Al2PSb (space group P1)
functional: DFT-r2SCAN
volume: 24.6 Å³ per atom

CuPbAsS4 (space group C2, monoclinic)
functional: SevenNet-0 (machine-learned potential)
remark: doubtful: it relaxed to a cell whose proportions differ from the given one's by over 8%
volume: 24.8 Å³ per atom

Ge3S4Te2 (space group P-3m1)
functional: mBEEF
density of states within about 0.2 eV of the Fermi level: 0.499 states/eV per atom

diaboleite (H4Pb2CuO4Cl2)
functional: TASK
largest spin moment on one atom: 0.673 μB

BaIn2SnO6 (space group R-3), on the lattice of SrIn2SnO6
functional: DFT-r2SCAN
remark: doubtful
hole mass (harmonic mean over directions): 1.950 m_e

ordered Zr1.5Ti0.5CSn (space group P3m1, trigonal), +2.4% uniaxial strain along [11-20]
functional: DFT-r2SCAN
density of states within about 0.2 eV of the Fermi level: 0.409 states/eV per atom
energy relative to the unstrained cell: 5.852 meV/atom
uniaxial stress, positive in tension: 4.593 GPa

MoSbBi (space group C2/m, monoclinic)
functional: PBEsol+DMFT
largest lasting moment of a d shell in the paramagnet: 0.090 μB
largest instantaneous moment of a d shell: 1.765 μB
mass enhancement of the quasiparticles: 1.073

Al4ZnAs4S (space group R3m, rhombohedral)
functional: MS2
mean electron mass: 0.35 electron masses

Co2TiTa (space group P21/m, monoclinic)
functional: MACE-MPA-0 (machine-learned potential)
bulk modulus: 179 GPa

RuKCs2C6N6 (space group Fm-3m, cubic)
functional: SevenNet-0 (machine-learned potential)
energy of formation: -0.27 eV per atom

rhombohedral S (space group R-3), at 1 GPa
functional: DFT (LDA)
computed band gap: 1.90 eV
expt.: S (Fddd) at ambient pressure: band gap = 2.65 eV (298 K)

Sb2O2Te (space group I4/mmm, tetragonal)
functional: DFT-PBEsol
volume: 18.3 Å³ per atom

MoWY2Ge2C (space group Cm, monoclinic), +1.5% uniaxial strain along [001]
functional: DFT-r2SCAN
volume: 18.2 Å³ per atom

PdCo2PtGe2 (space group Amm2)
functional: DFT-HSE06
net moment: 0.00 μB per atom

VNaO2 (space group P2/c, monoclinic)
functional: DFT-PBEsol
energy of formation: -2.07 eV per atom

MoAl (space group C2/m, monoclinic)
functional: r²SCAN+SOC
energy of formation: -0.17 eV per atom

C18H10Te4 (space group P-1, triclinic), at 1.5 GPa
functional: r²SCAN+D4
volume: 11.9 Å³ per atom

MoBaSe3 (space group P63/mmc, hexagonal)
functional: AM05
net moment: 0.26 μB per atom

SbS (space group P-3m1, trigonal)
functional: rVV10
bulk modulus: 39 GPa

TaNb11 (space group Cmmm, orthorhombic)
functional: DFT-PBEsol
volume: 17.5 Å³ per atom

C12Cl8N4O2 (space group C2/m, monoclinic)
functional: rVV10
hole mass (harmonic mean over directions): 1.891 m_e

NiRuTiHf (space group P4mm, tetragonal)
functional: SevenNet-l3i5 (machine-learned potential)
energy of formation: -0.60 eV per atom

antiperovskite SnBa3O, +1.5% biaxial strain in the (001) plane
functional: BLYP
volume: 35.5 Å³ per atom
expt.: unstrained SnBa3O (Pm-3m): volume = 32.34 Å³/atom (diffraction)

Cu6Ag6RuCo3 (space group Pm, monoclinic)
functional: DFT-r2SCAN
density of states within about 0.4 eV of the Fermi level: 0.482 states/eV per atom
spin polarisation near the Fermi level: -29.99 %
largest spin moment on one atom: 2.054 μB